Simulation summary

SbC2H2I3 (space group R-3m) | r2SCAN+D4 | cell volume per atom 27.1 Å3/atom
CsAuBr2Cl (space group I4/mmm) | r2SCAN+rVV10 | cell volume per atom 31.9 Å3/atom
calcium magnesium nitride (CaMg2N2) (space group P-3m1) | r2SCAN meta-GGA | cell volume per atom 13.1 Å3/atom
Ga2O3 (space group P63/mmc) | r2SCAN meta-GGA | cell volume per atom 10.2 Å3/atom [lab value: Ga2O3 (C2/m): volume = 10.44 Å³/atom (273 K, diffraction)]
yttrium trihydride (YH3) (space group I4/mmm) | r2SCAN meta-GGA | cell volume per atom 8.6 Å3/atom [lab value: YH3 (P-3c1): volume = 9.57 Å³/atom (diffraction)]
1T-nickel ditelluride | r2SCAN+rVV10 | cell volume per atom 22.6 Å3/atom [lab value: volume = 22.94 Å³/atom (diffraction)]
LiMn2FeO6 (space group R3) | r2SCAN+U | cell volume per atom 9.2 Å3/atom
LiCoH3 (space group Pm-3m) | DFT (PBE) | cell volume per atom 6.6 Å3/atom
CsGeSbCl6 (space group R3) | r2SCAN+rVV10 | cell volume per atom 34.9 Å3/atom
CuRh2Co2B2 (space group Cmmm) | r2SCAN meta-GGA | cell volume per atom 10.2 Å3/atom
Al2IrLi3 (space group R3m) | r2SCAN meta-GGA | cell volume per atom 16.0 Å3/atom
KZn4AsP2 (space group R-3m) | r2SCAN meta-GGA | cell volume per atom 20.6 Å3/atom
praseodymium gallium garnet (Ga5Pr3O12) | DFT (PBEsol) | cell volume per atom 12.4 Å3/atom
ThBiY2O4 (space group P4/mmm) | r2SCAN+rVV10 | cell volume per atom 18.0 Å3/atom
α-sodium hexafluoroarsenate | r2SCAN meta-GGA | cell volume per atom 13.6 Å3/atom
CaTiN2 (space group P4/nmm) | r2SCAN meta-GGA | cell volume per atom 13.5 Å3/atom [lab value: CaTiN2 (Pmmn): volume = 13.41 Å³/atom (293 K, diffraction)]